We ran r²SCAN on Y3Sc7 [#12] and found that its Y 4d PDOS per atom integrated over occupied states is 2.3, its yttrium 4d band centre (filled states only, Fermi level at zero) is -0.97 eV, its Sc 3d PDOS per atom integrated over occupied states is 1.7 and its scandium 3d band centre (filled states only, Fermi level at zero) is -0.84 eV.

When UNi5 [#216] is calculated with r²SCAN, the ΔHf is -0.21 eV/atom. Experiment gives it a formation enthalpy of -237.2 kJ/mol, or -0.4098 eV/atom (295 K, solution calorimetry in liquid aluminium).

We ran r²SCAN on RhPt2Al4 [#166] and found that its electric field gradient Vzz at Rh is 2.10 ×10²¹ V/m² and its electric field gradient asymmetry η at the rhodium nucleus is 0.00.

When CsBe2SbBr8 [#148] is calculated with HSE, the calculated minimum direct band gap is 3.61 eV, the calculated energy gap including spin-orbit interaction is 3.21 eV and the calculated direct band gap with SOC is 3.27 eV.

We ran r2SCAN+rVV10 on Cs2IrCl4F2 [#12] and found that its calculated minimum direct band gap is 0.44 eV.

We ran r2SCAN+rVV10 on C14H12CdN6O6 [P21/c] and found that its atomic volume is 9.3 A^3/atom.

When Cu12Zn3Ga [#123] is calculated with r²SCAN, the CIELAB lightness L* is 87, the color coordinate a* is 5, the color parameter b* is 16 and the C* (CIELAB color) is 17.

We ran r²SCAN on MgAg [#62] and found that its CIELAB lightness L* is 86, its color coordinate a* is 9, its color parameter b* is -2 and its C* (CIELAB color) is 9.

When LiAu3ZrTe4 [#215] is calculated with r2SCAN+rVV10, the avg. Bader vol. (Li) is 4.0 Å^3, the avg. Bader vol. (Au) is 28.4 Å^3, the avg. Bader vol. (Zr) is 15.3 Å^3 and the avg. Bader vol. (Te) is 37.9 Å^3.

When CH6F6N3P [#166] is calculated with r²SCAN, the bandgap (r2SCAN, SOC not included) is 6.02 eV.

When FrSiH3 [#62] is calculated with r²SCAN, the atomic volume is 22.3 A^3/atom.

When Mg3PtAl3Ge2 [#189] is calculated with r²SCAN, the abs. cross section per particle volume (small sphere in water, 400–700 nm) is 9.1 μm²/μm³ and the abs. cross section per particle volume (small sphere in water, 700–1350 nm) is 4.2 μm²/μm³.

When Cr2AlC [#160] is calculated with r²SCAN, the abs. cross section per particle volume (small sphere in water, 400–700 nm) is 11 μm²/μm³ and the abs. cross section per particle volume (small sphere in water, 700–1350 nm) is 4.9 μm²/μm³.

When Ca6Ge2O [#14] is calculated with r²SCAN, the electron effective mass at 5° from the normal to the ab plane is 0.45 m_0, the electron m* at 5° relative to the a axis is 0.69 m_0 and the me* along b is 0.76 m_0.

When Ge2O3(SO4) [#31] is calculated with r2SCAN+rVV10, the electric field gradient Vzz at Ge is 8.18 ×10²¹ V/m², the electric field gradient asymmetry η at the germanium nucleus is 0.36, the abs(CQ) for Ge is 38.8 MHz, the highest-frequency Ge NQR line is 6.40 MHz, the electric field gradient Vzz at S is -7.97 ×10²¹ V/m² and the electric field gradient asymmetry η at the sulfur nucleus is 0.55.

We ran r²SCAN on TbPdGe2 [#71] and found that its intensity reflection coefficient at 450 nm is 49 %, its intensity reflection coefficient at 550 nm is 51 %, its intensity reflection coefficient at 633 nm is 53 % and its intensity reflection coefficient at 650 nm is 53 %.

When C26H16N6 [#2] is calculated with r2SCAN+rVV10, the elastic stiffness C45 is 0.0 GPa, the elastic stiffness C46 is -5.1 GPa and the elastic stiffness C56 is -1.8 GPa.

When Y4RhSb [#11] is calculated with r²SCAN, the Y 4d PDOS per atom integrated over occupied states is 2.0, the yttrium 4d band centre (filled states only, Fermi level at zero) is -1.70 eV, the Rh 4d PDOS per atom integrated over occupied states is 8.4, the rhodium 4d band centre (filled states only, Fermi level at zero) is -2.65 eV, the Sb 5s PDOS per atom integrated over occupied states is 1.5 and the antimony 5s band centre (filled states only, Fermi level at zero) is -9.75 eV.

When Hf4GeP [P4/mcc] is calculated with r²SCAN, the P 3p PDOS per atom integrated over occupied states is 3.6 and the phosphorus 3p band centre (filled states only, Fermi level at zero) is -4.87 eV.

When PON [#9] is calculated with r²SCAN, the Bader partial charge averaged over P sites is 3.82 e, the Bader partial charge averaged over O sites is -1.60 e and the Bader partial charge averaged over N sites is -2.21 e.

We ran r²SCAN on Ba2LaRuO6 [#12] and found that its avg. Bader vol. (Ba) is 23.5 Å^3, its avg. Bader vol. (La) is 17.3 Å^3, its avg. Bader vol. (Ru) is 9.7 Å^3 and its avg. Bader vol. (O) is 13.8 Å^3.

When BaCu3F9 [#38] is calculated with r2SCAN shifted to the HSE06 gap, the RI (long-wavelength limit) is 2.54, the high-frequency relative permittivity is 6.45, the refractive index at 589 nm is 1.15, the long-wavelength birefringence is 1.113, the optical birefringence at 589 nm is 2.180 and the direct absorption edge (α = 1 μm⁻¹) is 1.17 eV.

When K3Na3NiF8 [R-3m] is calculated with r2SCAN+U, the μ0M is 0.10 T.

When Zr2Co3Al [P63/mmc] is calculated with r²SCAN, the Curie–Weiss temperature is 92 K.

When Sc2Mg2Cu3 [#166] is calculated with r²SCAN, the ħω_p is 3.62 eV, the square root of the mean-square Fermi velocity is 4.30 ×10⁵ m/s, the ρ0λ product is 17.0 ×10⁻¹⁶ Ω m², the lowest plasma frequency ωp is 3.38 eV, the largest principal plasma frequency is 4.07 eV and the ρλ product along the best axis is 13.8 ×10⁻¹⁶ Ω m².

When CoSn6Sb [C2/m] is calculated with r²SCAN, the atomic volume is 27.9 A^3/atom.

We ran r²SCAN on BaAg3Al2 [#63] and found that its ħω_p is 3.40 eV, its square root of the mean-square Fermi velocity is 4.71 ×10⁵ m/s, its ρ0λ product is 22.2 ×10⁻¹⁶ Ω m², its lowest plasma frequency ωp is 2.95 eV, its largest principal plasma frequency is 3.97 eV and its ρλ product along the best axis is 17.7 ×10⁻¹⁶ Ω m².

We ran r²SCAN on Sc2SbSe [#187] (remark: metallic, and in good metals electrons carry most of the heat) and found that its electron thermal conductivity ke at 300 K (WF law) is 28 W/(m K), its K/G is 1.61, its longitudinal speed of sound is 5.16 km s⁻¹, its transverse wave speed cT is 3.01 km s⁻¹, its Debye velocity is 3.34 km s⁻¹, its Debye temp. is 347 K and its minimum lattice thermal conductivity is 0.76 W/(m K).

We ran HSE on RbBa2ReO6 [#14] and found that its calculated minimum direct band gap is 3.62 eV, its calculated energy gap including spin-orbit interaction is 3.39 eV and its calculated direct band gap with SOC is 3.54 eV.

We ran r²SCAN on Ca2Zn4In3Ga [P-4m2] and found that its abs(CQ) for Ga is 17.8 MHz and its highest-frequency Ga NQR line is 8.89 MHz.

When Mg4TaPt5 [#123] is calculated with r²SCAN, the interband part of Im ε(ω) at a photon energy of 3 eV is 12 and the interband part of Im ε(ω) at a photon energy of 5 eV is 6.6.

When the 121Sb Mössbauer parameters of Ti4SnSb2 [#122] is calculated with r²SCAN, the isomeric shift of Sb referred to InSb is 1.77 mm/s, the Mössbauer quadrupole coupling of antimony is -1.46 mm/s, the electric field gradient Vzz at Sb is 3.33 ×10²¹ V/m² and the electric field gradient asymmetry η at the antimony nucleus is 0.86.